We ran r²SCAN on CuTi2O5 (C2/c) and found that its maximum atom-resolved spin moment is 0.660 μ_B.

When the (11-20) surface of BaFeTeO6 (P312) (5.1 Å film) is calculated with HISS, the maximum atom-resolved spin moment is 3.099 μ_B.

We ran HSE12 on cubic manganese iron gallium nitride Mn₆FeGaN₂ (No. 225) and found that its maximum atom-resolved spin moment is 3.599 μ_B.

We ran HSE12s on orthorhombic iron silver fluoride FeAg₃F₇ (No. 65) (remark: not the ground state) and found that its maximum atom-resolved spin moment is 4.354 μ_B.

We ran TPSS on rhombohedral SrB₂MnO₆ (No. 148) and found that its maximum atom-resolved spin moment is 2.708 μ_B.

We ran r2SCAN+rVV10 on a neutral molybdenum vacancy defect (Vac_Mo) (site 4 of 4) in orthorhombic ordered MoS₀.₅Se₁.₅ (No. 25) (48 atoms per supercell) and found that its maximum atom-resolved spin moment is 0.315 μ_B.

When the (112̄0) face of ilmenite nickel titanium trioxide (No. 148) (thickness t = 5.0 Å) is calculated with r²SCAN (remark: not the ground state), the maximum atom-resolved spin moment is 1.648 μ_B.

We ran HSE on a (101̄0) slab of Na₃Sr₃Sb₂Bi (~14 Å thick, indexed on the ordered crystal's axes, outermost Sr replaced by Eu) and found that its maximum atom-resolved spin moment is 6.997 μ_B.

When a (101) slab of barium cobalt nitride BaCo₂N₂ (~8 Å thick, indexed on the ordered crystal's axes, outermost Co replaced by Cu) is calculated with HISS, the maximum atom-resolved spin moment is 1.877 μ_B.

When the (001) face of triclinic Zn₂CuP₂O₈ (No. 2) (thickness t = 18.4 Å) is calculated with BEEF-vdW, the maximum atom-resolved spin moment is 0.616 μ_B.

We ran HSE on nitrogen incorporated on the oxygen sublattice (N_O) (6-fold site) in tetragonal Nb₂LaRb₂O₇Cl (No. 123) (14.3% N-doped) (remark: doubtful: differences from other cells or methods may come from unequal k-meshes, smearings or other settings) and found that its maximum atom-resolved spin moment is 0.623 μ_B.

We ran ωB97X on monoclinic gadolinium gallium oxide GdGa₃O₆ (No. 12) and found that its maximum atom-resolved spin moment is 6.828 μ_B.

We ran PBEsol+SOC on GdRuO4 (P21/c) (remark: not the ground state) and found that its maximum atom-resolved spin moment is 6.724 μ_B and its maximum absolute local orbital moment is 0.014 μ_B.

When SrCuCrS3 (P21/m) is calculated with GGA-PBEsol, the maximum atom-resolved spin moment is 2.707 μ_B.

When triclinic Mn₂MgP₂O₈F₂ (No. 2) is calculated with r²SCAN, the maximum atom-resolved spin moment is 3.482 μ_B.

When orthorhombic Eu₂GeAs₂ (No. 36) is calculated with HSE, the maximum atom-resolved spin moment is 6.711 μ_B.

When the (001) face of monoclinic nickel platinum fluoride Ni₂PtF₈ (No. 12) (thickness t = 12.5 Å) is calculated with GGA-PBEsol (remark: not the ground state), the maximum atom-resolved spin moment is 1.639 μ_B.

When iridium incorporated on the gallium sublattice (Ir_Ga) in rhombohedral indium gallium zinc oxide (InGaZnO₄) (No. 160) (1 out of 4) is calculated with optB88-vdW (remark: doubtful: differences from other cells or methods may come from unequal k-meshes, smearings or other settings), the maximum atom-resolved spin moment is 1.367 μ_B.

We ran HSE on Ni substituting for Ga in TlSe-type InGaTe2 (I4/mcm) (1 in 8) and found that its maximum atom-resolved spin moment is 1.386 μ_B.

When monoclinic strontium ruthenium iron oxide Sr₂RuFeO₆ (No. 12) is calculated with GAM (remark: doubtful: the moment doesn't fit the electron count, so bands are partly filled on this k-mesh), the maximum atom-resolved spin moment is 3.927 μ_B.

When a neutral scandium-on-strontium antisite (Sc_Sr) in monoclinic strontium scandium ruthenium oxide Sr₂ScRuO₆ (No. 12) (30 atoms per supercell) is calculated with r²SCAN (remark: not the ground state), the maximum atom-resolved spin moment is 1.589 μ_B.

When FrOsF6 (R-3) is calculated with r²SCAN, the maximum atom-resolved spin moment is 1.675 μ_B.

When Ni2SiO4 (Fd-3m) is calculated with LDA+U, the maximum atom-resolved spin moment is 1.663 μ_B. Experimentally, Ni2SiO4 (Pnma) has an ordered moment of 2.03 μB (for Ni, 2 K, neutron powder diffraction).

We ran GGA-PBEsol on the (101̄0) face of trigonal cesium lithium chromium bromide Cs₂LiCrBr₆ (No. 164) (thickness t = 12.9 Å) and found that its maximum atom-resolved spin moment is 2.741 μ_B.